Calculated properties

Within WC, BiRuO3 (R3c) is found to have a mean atomic volume of 11.9 Å³/atom. In the lab, ZrH (P42/mmc) at ambient pressure shows a volume of 13.01 Å³/atom (diffraction). Within DFT (r2SCAN), gamma-zirconium monohydride (P42/mmc) (at 3 GPa) is found to have a mean atomic volume of 12.8 Å³/atom. Experimentally, Mg2Ni (P6222) at ambient pressure has a volume of 17.17 Å³/atom (diffraction). Within DFT (PBE), hexagonal Mg2Ni (P6222) (at 5 GPa) is found to have a mean atomic volume of 16.1 Å³/atom. GaSb3As4 (R3m) was studied in DFT-LDA, where its mean atomic volume equals 28.7 Å³/atom. Within r2SCAN+D3(BJ), Ga7AlP8 (P-4m2) is found to have a mean atomic volume of 20.0 Å³/atom. Within DFT (PBE), Co2PI (P-6m2) (at 15 GPa) is found to have a mean atomic volume of 14.3 Å³/atom. Within DFT (r2SCAN), MoRu (P-6m2) is found to have a mean atomic volume of 14.5 Å³/atom. Experimentally, unstrained PtZn (P4/mmm) has a volume of 14.40 Å³/atom (diffraction). L10 PtZn (P4/mmm) (-0.5% biaxial strain in the (001) plane) was studied in SevenNet-l3i5 (machine-learned potential), where its mean atomic volume equals 14.6 Å³/atom.